Calculations on orthorhombic ZrInN2 (Imma) with MACE-MPA-0 (machine-learned potential) yield a bulk modulus B of 152 GPa.
Calculations on Li4CoN2 (Immm) with GGA-PBEsol yield a bulk modulus B of 52 GPa.
With HSE03, we obtain for orthorhombic Mn2CdO4 (Imma) a bulk modulus B of 135 GPa.
Calculations on tetragonal Cu2Cr (I4/mmm) with GGA-PBEsol (remark: not the ground state; doubtful) yield a bulk modulus B of 203 GPa.
With DFT-LDA, we obtain for KHgH3 (Pm-3m) a bulk modulus B of 57 GPa.
Calculations on cubic Ag3La3Sb4 (I-43d) with PET-OMat-S (machine-learned potential) yield a bulk modulus B of 64 GPa.
With MACE-MPA-0 (machine-learned potential), we obtain for tetragonal NiFeCe2N (P4/mmm) a bulk modulus B of 83 GPa.
When SnO2 (rutile, P42/mnm) is measured, the bulk modulus is 218 GPa (K' fixed at 7). With GGA-PBEsol, we obtain for orthorhombic SnO2 (Pbca) a bulk modulus B of 166 GPa.
Calculations on Mg2NiO3 (P-3m1) with SevenNet-l3i5 (machine-learned potential) yield a bulk modulus B of 163 GPa.
Calculations on cubic NiPtBa2Se6 (Fm-3m) with r²SCAN yield a bulk modulus B of 67 GPa.
Calculations on trigonal TiSc2As3 (P-3m1) with MACE-MPA-0 (machine-learned potential) yield a bulk modulus B of 89 GPa.
With PET-OMat-S (machine-learned potential), we obtain for AgNi6Au (P4/mmm) a bulk modulus B of 176 GPa.
With GGA-PBEsol, we obtain for CrAg3 (Pm-3m) a bulk modulus B of 112 GPa.
With r²SCAN, we obtain for orthorhombic VGaO4 (Pnc2) a bulk modulus B of 200 GPa.
With PET-OMat-S (machine-learned potential), we obtain for orthorhombic Zn10NiMg (Imm2) a bulk modulus B of 79 GPa.
Calculations on Hf5ZrC2 (C2) with SevenNet-0 (machine-learned potential) yield a bulk modulus B of 79 GPa.
With SevenNet-0 (machine-learned potential), we obtain for Rb2MgF2I2 (I4/mmm) a bulk modulus B of 13 GPa.
With PET-OMAD-S (machine-learned potential), we obtain for BaAg2TlSe4 (I-42m) a bulk modulus B of 44 GPa.
With EAM (force field), we obtain for monoclinic Pd5Ni2 (C2/m) a bulk modulus B of 180 GPa.
With PET-OMAD-S (machine-learned potential), we obtain for monoclinic Sn3Pb3Se4Te2 (C2/m) a bulk modulus B of 47 GPa.
Experimentally, SnO (P4/nmm) has a bulk modulus of 35 GPa (powder, energy-dispersive X-ray diffraction under pressure). With r²SCAN+rVV10, we obtain for orthorhombic SnO (Pca2_1) a bulk modulus B of 21 GPa.
With r²SCAN, we obtain for cubic Ca3BaO4 (Pm-3m) a bulk modulus B of 99 GPa.
With r²SCAN, we obtain for tetragonal In2Ta3Zr3 (I4mm) (at the lattice parameters of Ta3Nb3In2) a bulk modulus B of 180 GPa.
Calculations on rhombohedral Zn2HgMg2Te5 (R3m) with MACE-MPA-0 (machine-learned potential) yield a bulk modulus B of 37 GPa.
Calculations on Lu4PdPtN4 (Cmmm) with PET-OMat-S (machine-learned potential) yield a bulk modulus B of 157 GPa.
With r²SCAN, we obtain for tetragonal Au3Mg4Sb (I4/mmm) a bulk modulus B of 74 GPa.
With PET-OMat-S (machine-learned potential), we obtain for tetragonal Al4Nb2Nd (I4/mmm) a bulk modulus B of 101 GPa.
With r²SCAN, we obtain for tetragonal MoIn2O6 (I-42m) a bulk modulus B of 152 GPa.
With PET-OMat-S (machine-learned potential), we obtain for rhombohedral W3HfC2N2 (R-3m) (at the lattice parameters of HfTi3C2N2) a bulk modulus B of 349 GPa.
With r²SCAN, we obtain for rhombohedral Cu3Co2Mo3 (R32) (at the lattice parameters of Mo3Rh2Cu3) a bulk modulus B of 140 GPa.
With r²SCAN, we obtain for tetragonal Li4Lu (I4/m) a bulk modulus B of 20 GPa.
With EAM (force field), we obtain for tetragonal Cu3WTi4 (P4/mmm) a bulk modulus B of 134 GPa.